{"compound": "rhombohedral Pb1 S6 Sr2 U1", "space_group": "No. 146", "method": "r²SCAN shifted to the HSE06 gap+SOC", "refractive index in the long-wavelength limit": 2.68, "high-frequency dielectric constant": 7.16, "589 nm refractive index": 3.19, "optical anisotropy Δn in the long-wavelength limit": 0.002, "double refraction for 589 nm light": 0.125, "lowest photon energy with direct absorption coefficient α_dir ≥ 1 μm⁻¹ [eV]": 1.56}
{"compound": "orthorhombic Cr1 F7 Mg1 Na2", "space_group": "No. 74", "method": "r²SCAN+U shifted to the HSE06 gap", "refractive index in the long-wavelength limit": 1.41, "high-frequency dielectric constant": 2.00, "589 nm refractive index": 1.42, "optical anisotropy Δn in the long-wavelength limit": 0.009, "double refraction for 589 nm light": 0.010, "ν_d": 80}
{"compound": "KTlAgCl6", "space_group": "C2", "method": "r²SCAN+rVV10 shifted to the HSE06 gap", "refractive index in the long-wavelength limit": 1.92, "high-frequency dielectric constant": 3.68, "589 nm refractive index": 2.01, "optical anisotropy Δn in the long-wavelength limit": 0.251, "double refraction for 589 nm light": 0.580, "lowest photon energy with direct absorption coefficient α_dir ≥ 1 μm⁻¹ [eV]": 1.73}
{"compound": "Cs2SrCaBr6", "space_group": "Fm-3m", "method": "r²SCAN+rVV10 shifted to the HSE06 gap", "refractive index in the long-wavelength limit": 1.71, "high-frequency dielectric constant": 2.91, "589 nm refractive index": 1.73, "ν_d": 35, "lowest photon energy with direct absorption coefficient α_dir ≥ 1 μm⁻¹ [eV]": 5.82, "calculated excess of the optical onset over the energy gap [eV]": 0.26}
{"compound": "C18H7F5", "space_group": "C2/c", "method": "r²SCAN+rVV10 shifted to the HSE06 gap", "refractive index in the long-wavelength limit": 2.07, "high-frequency dielectric constant": 4.27, "589 nm refractive index": 2.48, "optical anisotropy Δn in the long-wavelength limit": 1.159, "double refraction for 589 nm light": 1.890, "lowest photon energy with direct absorption coefficient α_dir ≥ 1 μm⁻¹ [eV]": 2.54}
{"compound": "tetragonal Eu1 F8 Na2 Sr1", "space_group": "No. 119", "method": "r²SCAN shifted to the HSE06 gap", "refractive index in the long-wavelength limit": 2.20, "high-frequency dielectric constant": 4.85, "589 nm refractive index": 1.38, "optical anisotropy Δn in the long-wavelength limit": 0.373, "double refraction for 589 nm light": 0.307, "lowest photon energy with direct absorption coefficient α_dir ≥ 1 μm⁻¹ [eV]": 0.79}
{"compound": "orthorhombic Co1 F8 Hf1 Na2", "space_group": "No. 65", "method": "r²SCAN+U shifted to the HSE06 gap", "refractive index in the long-wavelength limit": 1.44, "high-frequency dielectric constant": 2.08, "589 nm refractive index": 1.45, "optical anisotropy Δn in the long-wavelength limit": 0.035, "double refraction for 589 nm light": 0.037, "ν_d": 79}
{"compound": "γ-tellurium dioxide", "space_group": "No. 19", "method": "r²SCAN shifted to the HSE06 gap", "refractive index in the long-wavelength limit": 2.11, "high-frequency dielectric constant": 4.47, "589 nm refractive index": 2.18, "optical anisotropy Δn in the long-wavelength limit": 0.074, "double refraction for 589 nm light": 0.086, "ν_d": 22, "experimental value": "TeO2 (P41212): refractive index = 2.27 (at 633 nm); TeO2 (alpha, tetragonal paratellurite, P41212): electronic permittivity = 5.38 (single crystal, along c, 300 K, FT-IR reflectance); TeO2 (tellurite, Pbca): size of the birefringence = 0.35 (single crystal, at 671 nm)"}
{"compound": "InAl2P3", "space_group": "Cc", "method": "r²SCAN shifted to the HSE06 gap", "refractive index in the long-wavelength limit": 2.79, "high-frequency dielectric constant": 7.81, "589 nm refractive index": 3.03, "optical anisotropy Δn in the long-wavelength limit": 0.023, "double refraction for 589 nm light": 0.032, "lowest photon energy with direct absorption coefficient α_dir ≥ 1 μm⁻¹ [eV]": 3.15}
{"compound": "orthorhombic thallium(I) borohydride (TlBH4)", "space_group": "No. 44", "method": "r²SCAN shifted to the HSE06 gap", "refractive index in the long-wavelength limit": 1.92, "high-frequency dielectric constant": 3.68, "589 nm refractive index": 1.97, "optical anisotropy Δn in the long-wavelength limit": 0.038, "double refraction for 589 nm light": 0.044, "ν_d": 23}
{"compound": "monoclinic F3 Mn1 O4 Rb2 S1", "space_group": "No. 14", "method": "r²SCAN+U shifted to the HSE06 gap", "refractive index in the long-wavelength limit": 1.54, "high-frequency dielectric constant": 2.38, "589 nm refractive index": 1.56, "optical anisotropy Δn in the long-wavelength limit": 0.057, "double refraction for 589 nm light": 0.068, "ν_d": 46}
{"compound": "BiZnF5", "space_group": "P21/c", "method": "r²SCAN shifted to the HSE06 gap", "refractive index in the long-wavelength limit": 1.64, "high-frequency dielectric constant": 2.70, "589 nm refractive index": 1.66, "optical anisotropy Δn in the long-wavelength limit": 0.033, "double refraction for 589 nm light": 0.034, "ν_d": 48}
{"compound": "monoclinic Al1 F5 Li1 Na1", "space_group": "No. 15", "method": "r²SCAN shifted to the HSE06 gap", "refractive index in the long-wavelength limit": 1.33, "high-frequency dielectric constant": 1.78, "589 nm refractive index": 1.34, "optical anisotropy Δn in the long-wavelength limit": 0.003, "double refraction for 589 nm light": 0.003, "ν_d": 130}
{"compound": "monoclinic Bi1 Cl6 Cu1 K1", "space_group": "No. 5", "method": "r²SCAN+rVV10 shifted to the HSE06 gap", "refractive index in the long-wavelength limit": 1.84, "high-frequency dielectric constant": 3.40, "589 nm refractive index": 1.90, "optical anisotropy Δn in the long-wavelength limit": 0.104, "double refraction for 589 nm light": 0.125, "lowest photon energy with direct absorption coefficient α_dir ≥ 1 μm⁻¹ [eV]": 2.60}
{"compound": "rhombohedral Bi1 Na1 Te2", "space_group": "No. 166", "method": "r²SCAN shifted to the HSE06 gap+SOC", "refractive index in the long-wavelength limit": 3.97, "high-frequency dielectric constant": 15.8, "589 nm refractive index": 4.50, "optical anisotropy Δn in the long-wavelength limit": 0.644, "double refraction for 589 nm light": 0.027, "lowest photon energy with direct absorption coefficient α_dir ≥ 1 μm⁻¹ [eV]": 0.93}
{"compound": "SrHCl3", "space_group": "P21/c", "method": "r²SCAN shifted to the HSE06 gap", "refractive index in the long-wavelength limit": 1.69, "high-frequency dielectric constant": 2.85, "589 nm refractive index": 1.71, "optical anisotropy Δn in the long-wavelength limit": 0.130, "double refraction for 589 nm light": 0.138, "ν_d": 47}
{"compound": "Fr2GaAlSe4", "space_group": "C2", "method": "r²SCAN+rVV10 shifted to the HSE06 gap", "refractive index in the long-wavelength limit": 2.09, "high-frequency dielectric constant": 4.36, "589 nm refractive index": 2.17, "optical anisotropy Δn in the long-wavelength limit": 0.106, "double refraction for 589 nm light": 0.117, "ν_d": 18}
{"compound": "rhombohedral Cl8 Mg3 Na2", "space_group": "No. 166", "method": "r²SCAN shifted to the HSE06 gap", "refractive index in the long-wavelength limit": 1.64, "high-frequency dielectric constant": 2.68, "589 nm refractive index": 1.66, "optical anisotropy Δn in the long-wavelength limit": 0.006, "double refraction for 589 nm light": 0.006, "ν_d": 51}
{"compound": "trigonal Al2 O6 Te1", "space_group": "No. 150", "method": "r²SCAN shifted to the HSE06 gap", "refractive index in the long-wavelength limit": 1.84, "high-frequency dielectric constant": 3.39, "589 nm refractive index": 1.86, "optical anisotropy Δn in the long-wavelength limit": 0.064, "double refraction for 589 nm light": 0.066, "ν_d": 56}
{"compound": "rhombohedral Br12 Fe1 Sc7", "space_group": "No. 148", "method": "r²SCAN+rVV10 shifted to the HSE06 gap", "refractive index in the long-wavelength limit": 2.83, "high-frequency dielectric constant": 7.99, "589 nm refractive index": 2.91, "optical anisotropy Δn in the long-wavelength limit": 0.881, "double refraction for 589 nm light": 0.083, "lowest photon energy with direct absorption coefficient α_dir ≥ 1 μm⁻¹ [eV]": 0.57}
{"compound": "monoclinic Bi2 Np1 S6 Tl3", "space_group": "No. 12", "method": "r²SCAN+rVV10 shifted to the HSE06 gap", "refractive index in the long-wavelength limit": 3.07, "high-frequency dielectric constant": 9.40, "589 nm refractive index": 3.50, "optical anisotropy Δn in the long-wavelength limit": 0.014, "double refraction for 589 nm light": 0.082, "lowest photon energy with direct absorption coefficient α_dir ≥ 1 μm⁻¹ [eV]": 1.77}
{"compound": "monoclinic Br4 I2 K2 Re1", "space_group": "No. 12", "method": "r²SCAN+rVV10 shifted to the HSE06 gap", "refractive index in the long-wavelength limit": 2.07, "high-frequency dielectric constant": 4.28, "589 nm refractive index": 2.22, "optical anisotropy Δn in the long-wavelength limit": 0.128, "double refraction for 589 nm light": 0.199, "lowest photon energy with direct absorption coefficient α_dir ≥ 1 μm⁻¹ [eV]": 2.79}
{"compound": "tetragonal Ca2 Cs3 I7", "space_group": "No. 139", "method": "r²SCAN+rVV10 shifted to the HSE06 gap", "refractive index in the long-wavelength limit": 1.81, "high-frequency dielectric constant": 3.26, "589 nm refractive index": 1.85, "optical anisotropy Δn in the long-wavelength limit": 0.005, "double refraction for 589 nm light": 0.006, "ν_d": 25}
{"compound": "monoclinic Li2 Se4 Sn1 Th1", "space_group": "No. 10", "method": "r²SCAN+rVV10 shifted to the HSE06 gap", "refractive index in the long-wavelength limit": 2.87, "high-frequency dielectric constant": 8.25, "589 nm refractive index": 3.30, "optical anisotropy Δn in the long-wavelength limit": 0.280, "double refraction for 589 nm light": 0.483, "lowest photon energy with direct absorption coefficient α_dir ≥ 1 μm⁻¹ [eV]": 2.30}